Calculated properties

[SevenNet-l3i5+D3(BJ) (machine-learned potential)] MgHgCl4 in P-4m2 (remark: doubtful: it relaxed to a cell whose proportions differ from the given one's by over 8%): mean atomic volume = 27.5 Å3/atom
[PBEsol] arsenopyrite iron arsenide sulfide, +2% biaxial strain in the (100) plane: mean atomic volume = 14.4 Å3/atom [measured: unstrained FeAsS (P21/c): volume = 14.62 Å³/atom (diffraction)]
[PBE] Fe2Zn4GeSi in P-3m1, No. 164: mean atomic volume = 14.7 Å3/atom
[PBE] Hf2SnSiO8 in Cmmm: mean atomic volume = 11.4 Å3/atom
[non-SCC DFTB (tight binding)] c-boron nitride: mean atomic volume = 6.3 Å3/atom [measured: volume = 5.91 Å³/atom (diffraction)]
[PBEsol] Mn3FePd3Ni in Imm2, No. 44, -3% uniaxial strain along [100] (remark: not the ground state): mean atomic volume = 13.3 Å3/atom
[EAM (force field)] Fe in I4/mmm (remark: doubtful): mean atomic volume = 11.9 Å3/atom [measured: Fe (Im-3m): volume = 11.78 Å³/atom (298 K, diffraction)]
[PBEsol] Co7Ni in Pmm2, No. 25, -0.75% biaxial strain in the (001) plane: mean atomic volume = 10.2 Å3/atom
[SevenNet-l3i5 (machine-learned potential)] hexagonal perovskite rubidium nickel trichloride: mean atomic volume = 25.8 Å3/atom [measured: volume = 24.74 Å³/atom (diffraction)]
[PBE] Cd4Zn4STe7 in Cm, -1% biaxial strain in the (100) plane: mean atomic volume = 31.1 Å3/atom
[PET-MAD-S 1.6 (machine-learned potential)] matlockite-type SrFCl, +1.5% uniaxial strain along [100]: mean atomic volume = 20.0 Å3/atom [measured: unstrained SrFCl (P4/nmm): volume = 19.74 Å³/atom (diffraction)]
[PBE] LiFePO4 (lithium ferrophosphate) in Pnma, No. 62, +1.6% biaxial strain in the (100) plane (remark: not the ground state): mean atomic volume = 10.8 Å3/atom [measured: unstrained LiFePO4 (Pnma): volume = 10.39 Å³/atom (293 K, diffraction)]
[LDA] beta-gallium mononitride: mean atomic volume = 11.1 Å3/atom [measured: GaN (P63mc): volume = 11.52 Å³/atom (diffraction)]
[MACE-MPA-0 (machine-learned potential)] MgGeO3 (magnesium metagermanate) in R32, No. 155, -0.8% biaxial strain in the (11-20) plane: mean atomic volume = 9.9 Å3/atom [measured: unstrained MgGeO3 (C2/c): volume = 10.88 Å³/atom (293 K, diffraction)]
[PBEsol] InGa5As6 in P3m1, No. 156, -1% uniaxial strain along [0001]: mean atomic volume = 23.4 Å3/atom
[RPBE] SiSnO4 in Cmmm: mean atomic volume = 10.4 Å3/atom
[PBEsol] monoclinic CuMnO2, +1.5% uniaxial strain along [010]: mean atomic volume = 11.3 Å3/atom [measured: unstrained CuMnO2 (C2/m): volume = 11.38 Å³/atom (diffraction)]
[MACE-MPA-0 (machine-learned potential)] CrNbSe4 in Cmmm, No. 65: mean atomic volume = 22.5 Å3/atom
[r²SCAN] MoWO6 in P4/mmm, +0.5% biaxial strain in the (001) plane: mean atomic volume = 13.8 Å3/atom
[r²SCAN] Ni2Ge in P63/mmc: mean atomic volume = 11.5 Å3/atom
[r²SCAN] α-elemental tin: mean atomic volume = 35.4 Å3/atom [measured: volume = 34.19 Å³/atom (diffraction)]
[EAM (force field)] W (wolfram) in P63/mmc, No. 194 (remark: doubtful: it relaxed to a cell whose proportions differ from the given one's by over 8%): mean atomic volume = 17.5 Å3/atom [measured: W (Im-3m): volume = 15.85 Å³/atom (diffraction)]
[SevenNet-0 (machine-learned potential)] Mg5Zn3O8 in R3m, No. 160, +1% biaxial strain in the (0001) plane: mean atomic volume = 10.1 Å3/atom
[LDA] rhombohedral potassium metaniobate, -1% biaxial strain in the (0001) plane: mean atomic volume = 12.3 Å3/atom [measured: unstrained KNbO3 (P4mm): volume = 12.98 Å³/atom (diffraction)]